First-principles data

Crystal & Symmetry & Case & Theory & Remark & Result & measured \\
\hline
Mo3Sn & Pm-3n & on the lattice of Cr3Sn & LAK & - & electronic density of states near the Fermi level (within about 0.2 eV) 0.379 states/eV per atom & - \\
silver selenogallate (AgGaSe$_2$) & P4$_2$/m & - & PET-OMat-S (machine-learned potential) & - & mean atomic volume 34.3 Å^3/atom & AgGaSe2 (I-42d): volume 24.42 Å³/atom (diffraction) \\
Pb$_2$Cd$_2$SnSe$_5$ & P$\bar{1}$ & external pressure of 1 GPa & HSE12s & - & calculated minimum direct band gap 1.400 eV & - \\
Sc2Zr3N4 & P-3m1 & - & SevenNet-0 (machine-learned potential) & - & compression modulus 170 GPa & - \\
molybdenum(IV) selenide (MoSe$_2$) & P$\bar{6}$m2 & external pressure of 1 GPa & PBEsol & - & m$_e$* 0.56 m_e & MoSe2 (1H monolayer, P63/mmc): electron mass 0.8 m_e (monolayer, temperature dependence of Shubnikov-de Haas oscillation amplitude) \\
tetragonal copper cadmium germanium selenide & - & biaxial ε$_∥$ = -2%, (001) plane & PBEsol & - & mean atomic volume 22.3 Å^3/atom & - \\
A15 Nb$_3$Au & - & ε_[001] = +0.75%, uniaxial & optB88-vdW & - & electronic density of states near the Fermi level (within about 0.2 eV) 1.468 states/eV per atom & - \\
Ti$_4$SnC$_2$Se & P$\bar{6}$m2 & - & PBEsol & - & mean atomic volume 13.8 Å^3/atom & - \\
Ag$_2$Al$_5$ & C2/m & - & PET-OMat-S (machine-learned potential) & without LO-TO splitting & highest-frequency Γ mode without LO–TO splitting 331 1/cm & - \\
Cu3Pd3In2SnSb & Pm & +0.5% biaxial strain in the (001) plane & r2SCAN & doubtful & energy difference ΔE with respect to the unstrained lattice 0.413 meV/atom & - \\
BaAlO$_3$ & Pm$\bar{3}$m & - & LDA & - & mean atomic volume 11.5 Å^3/atom & - \\
CaO$_8$SrY$_4$ & No. 38 & -2.4% biaxial strain parallel to (001) & r2SCAN & - & mean atomic volume 14.0 Å^3/atom & - \\
MnRuRhGe & F$\bar{4}$3m & ε$_{biax}$ = -3% in the (001) plane, all other strains zero & LDA & - & electronic density of states near the Fermi level (within about 0.2 eV) 0.563 states/eV per atom; average band velocity magnitude at E$_F$ 2.255 10⁵ m/s; spin polarization near E$_F$ 86.99 %; highest spin magnetic moment among all atomic sites 3.058 Bohr magnetons; magnetocrystalline anisotropy energy (MAE, easy axis positive) 0.037 meV/atom; K$_u$ 0.480 MJ/m³ & - \\
MnTe5F & P-1 & - & rev-vdW-DF2 & - & E$_f$ -0.40 eV/atom & - \\
In3Ga2N5 & I-4m2 & - & r2SCAN & - & elastic stiffness c13 131.4 GPa; elastic stiffness c33 219.2 GPa; elastic stiffness c44 99.38 GPa; VRH Poisson's ratio 0.304; empirically estimated Vickers hardness 10.83 GPa; speed of sound (longitudinal, polycrystalline) 6.188 km s⁻¹ & - \\
La$_2$Au$_6$Zn & P$\bar{3}$m1 & - & vdW-DF3-opt2 & - & E$_f$ -0.64 eV/atom & - \\
delafossite silver aluminium oxide & R$\bar{3}$m & - & HSE06 & - & calculated energy gap 2.86 eV & band gap 3.2 eV (3-layer polytype, powder, diffuse reflectance) \\
SnGe$_3$Te$_4$ & Pmmm & - & MACE-MPA-0 (machine-learned potential) & - & minimum optical phonon frequency ω$_{min}$ at the Γ point (imaginary modes negative) -74.51 1/cm & - \\
FeCo$_2$Ni & I$\bar{4}$m2 & ε$_{biax}$ = +1.6% in the (001) plane, all other strains zero & r2SCAN & - & electronic density of states near the Fermi level (within about 0.2 eV) 0.733 states/eV per atom; average band velocity magnitude at E$_F$ 3.878 10⁵ m/s; spin polarization near E$_F$ -63.29 %; highest spin magnetic moment among all atomic sites 2.997 Bohr magnetons; local orbital moment on the most magnetic species 0.055 Bohr magnetons; energy difference ΔE with respect to the unstrained lattice 6.989 meV/atom & - \\
Zr3O & R-3c & +3% biaxial strain in the (11-20) plane & LDA & - & electronic density of states near the Fermi level (within about 0.2 eV) 0.529 states/eV per atom & - \\
Ti$_4$NbCo$_5$ & P4/mmm & external pressure of 8 GPa & PBEsol+DMFT & - & largest long-lived d-shell local moment in the paramagnetic state 0.394 Bohr magnetons; largest equal-time local magnetic moment of any d shell 1.746 Bohr magnetons; quasiparticle mass renormalization 1.453 & - \\
Zr$_3$Co$_2$Cu & P4/mmm & - & r2SCAN & - & lattice constant a 3.200 Å; unit-cell edge length c 9.540 Å; D$_{calc}$ 7.737 g/cm3; average nearest-neighbor distance ⟨d$_{NN}$⟩ 2.753 Å & - \\
MgIn$_2$Se$_2$Te$_2$ & C2 & ε$_{biax}$ = -3.6% in the (001) plane, all other strains zero & GW (G₀W₀@HSE06) & - & calculated energy gap 2.23 eV & - \\
CoPd$_4$In$_5$ & P4/mmm & - & PBEsol & - & E$_f$ -0.40 eV/atom & - \\